DFT results

Sb3SiSe6 [#146] by DFT (r2SCAN) => theoretical density 4.42 g/cm3, energy relative to the most stable decomposition products 163 meV/atom, cohesive energy 2.93 eV per atom
Ba4Nb2O9 [#150] by DFT (r2SCAN) => ΔHf -3.17 eV per atom
OsGe2 [C2/m] by DFT (r2SCAN) => ΔHf -0.06 eV per atom
grattarolaite (Fe3O3(PO4)) [R3m] by hybrid DFT (HSE06) => mean free path above which phonons carry half of the heat at room temperature (Boltzmann transport, HSE06) 25.3 nm, 4ph share of the total scattering rate of heat-carrying phonons at room temperature (HSE06 phonon BTE) 23.7 %, κL enhancement of the isotopically pure crystal over natural abundance at room temperature in HSE06 0.14 %
BaSrTi2O6 [#123] by r²SCANh => mean atomic volume 12.2 A^3/atom
NaCd4As3 [#166] by DFT (r2SCAN) => mean atomic volume 24.6 A^3/atom; vs lab value: volume = 24.12 Å³/atom (200 K, diffraction)
FeB-type YPt [Pnma] by r²SCAN+rVV10 => theoretical density 10.83 g/cm3, energy relative to the most stable decomposition products -93 meV/atom, cohesive energy 6.55 eV per atom, density of states at the Fermi level 0.56 per eV per atom
Ca5VN5 [#57] by AMSET (on r²SCAN's bands) => μe in the photodiode 36.5 cm²/Vs, hole mobility in the photodiode 5.0 cm²/Vs
GePN3 [#4], temperature: 900 by DFT (r2SCAN) => κL along c at 900 K (r2SCAN-BTE) 13.89 W m-1 K-1
CoAl6Ge2 (11-20) surface [#189], without spin polarization by DFT (r2SCAN) => E_surf 1.04 J m⁻²
Sc3RhC4 [#12] by DFT (r2SCAN) => vF (rms) 3.11 10⁵ m/s, ωp (E ∥ a) 2.42 eV, plasma frequency along the b axis 1.41 eV, ωp (E ∥ c) 2.25 eV
rhombohedral GeSe [R3m], (01-15) surface by r²SCAN+D4 => E_surf 0.31 J m⁻²
Sc3HfO4 [#65] by DFT (r2SCAN) => theoretical density 7.04 g/cm3, energy relative to the most stable decomposition products 345 meV/atom, cohesive energy 6.60 eV per atom, density of states at the Fermi level 0.39 per eV per atom
Sc5Zn2Sb [#140] by DFT (r2SCAN) => theoretical density 4.68 g/cm3, energy relative to the most stable decomposition products 15 meV/atom, cohesive energy 3.74 eV per atom, density of states at the Fermi level 0.70 per eV per atom
Zr6P2N [#189] by DFT (r2SCAN) => mean atomic volume 17.4 A^3/atom
Pt3Ge2 (111) surface [#63] by DFT (r2SCAN) => E_surf 1.18 J m⁻²
Bi2FeO6 [#149] by r²SCAN+U => theoretical density 8.02 g/cm3, energy relative to the most stable decomposition products 80 meV/atom, density of states at the Fermi level 0.14 per eV per atom
CaAlGe2 [#164] by DFT (r2SCAN) => median-to-maximum ratio of the plasma frequencies along the three principal axes 1, fraction of incident solar radiation absorbed by a flat surface 57 %, daylight transmittance at a film thickness of 200 nm 0.00 %, LSPR quality factor −ε′/ε″ (λ = 555 nm) 0.00, optical reflectivity at a wavelength of 555 nm 46 %, variation of reflectance R with polarisation at 555 nm 5 points
Cu2HgSiSe2S2 [#5] by AMSET without the carriers' screening of phonons (r²SCAN's bands fitted to HSE06's, with spin-orbit coupling) => electron mobility at 600 K (AMSET) 109 cm²/Vs, maximum n-type power factor at 600 K (AMSET) 5.0 μW/(cm K²), Seebeck coefficient calculated with AMSET at 600 K and an electron concentration of 10¹⁹ cm⁻³ -183 uV/K, zT_max (n-type, 600 K, assumed κ_lat) 0.25, electron mobility μe at 600 K along the second-highest-mobility axis (AMSET) 119 cm²/Vs, polar optical phonon scattering rate of electrons in the pure crystal at 600 K 78.0 per ps
Sc2ZrN3 [#139] by DFT (r2SCAN) => ΔHf -2.14 eV per atom
AgCdGaS3 [#8] by DFT (r2SCAN) => calculated electronic band gap 0.84 eV
LiPbP3O9 [#2] by r²SCAN+rVV10 => ΔHf -2.32 eV per atom
ThRh5As2 [#71] by r²SCAN, Reuss's bound at 300 K => Reuss bulk modulus KR at room temperature (r2SCAN) 185.3 GPa
Mg(SCN)2 [#12] by hybrid DFT (HSE06) => calculated electronic band gap 5.10 eV
Rb3AuSi4 [#59] by DFT (r2SCAN) => ΔHf -0.21 eV per atom
Mg2Ag6In [P42/mnm] by DFT (r2SCAN) => modulus of elasticity in shear 24 GPa, Young's modulus (Y) 66 GPa
TiSb2H [R3m] by optB86b-vdW => net magnetic moment μ 0.00 Bohr magnetons per atom
Mg2ZnS3 [#36] by r²SCAN with the gap of HSE06, with independent particles => optical constant k of the film at 365 nm 0.00, index of refraction of the film at 365 nm 2.27
Li3Bi2(BO3)3 [#14] by r²SCANh => calculated electronic band gap 4.65 eV
Sc2GeO5 [#38] by r²SCAN, for one domain at 0 K => absolute c-axis piezoelectric strain coefficient d33 0.8 pC/N
Zn2Si2SbP3 [#5] by hybrid DFT (HSE06) => calculated min. direct gap 1.55 eV
Ca6AuGa [#11], gap: HSE06, wavelength: 248, period: 100, width: 30, height: 150 by r²SCAN, with independent particles => index of refraction of the film at 248 nm 1.62, optical constant k of the film at 248 nm 1.14